Calculated properties

Calculations on GaP [R3̄m, rhombohedral] (+2% (112̄0) biaxial strain) with r2SCAN+D4 yield a V/N of 20.7 Å³/atom. As measured, unstrained GaP (F-43m) has a volume of 20.24 Å³/atom (diffraction).

With RPBE, we obtain for Ag2S [Cmcm] (-1.5% biaxial strain in the (001) plane) a lowest zone-center optical phonon frequency (negative if imaginary) of 35.11 cm^-1.

With rev-vdW-DF2, we obtain for CdPSe₃ [R3̄, rhombohedral] (under biaxial strain of +2% in the (0001) plane, other dimensions fixed) an E(ε) − E(0) of 6.152 meV per atom and an average in-plane stress (σxx + σyy)/2 (tensile > 0) of 1.926 GPa.

With vdW-DF-C09, we obtain for tetragonal BaTiO₃ (-3% uniaxial deformation along [001], cell otherwise fixed) (remark: doubtful) a computed Eg of 1.78 eV. In the lab, unstrained BaTiO3 (P4mm) shows a band gap of 3.3 eV.

With MACE-MPA-0 (machine-learned potential), we obtain for Cs₂TaNbO₆ [Pmm2, orthorhombic] a bulk modulus K of 61 GPa.

With GGA-PBEsol, we obtain for wurtzite MgTe [P6₃mc, hexagonal] (+1.5% (101̄0) biaxial strain) a static relative permittivity of 8.0. Experimentally, unstrained MgTe (β, wurtzite, P63mc) has a static permittivity of 6.1.

With GGA-PBEsol, we obtain for Ge₉Si [R3m, rhombohedral] (-1% (0001) biaxial strain) a V/N of 22.1 Å³/atom.

Calculations on YScTi2O7 [C2] (-2% uniaxial strain along [100]) with GGA-PBEsol yield a distance from scandium to the furthest atom in its first coordination sphere of 2.222 Å and an average Poisson strain of 0.942 %.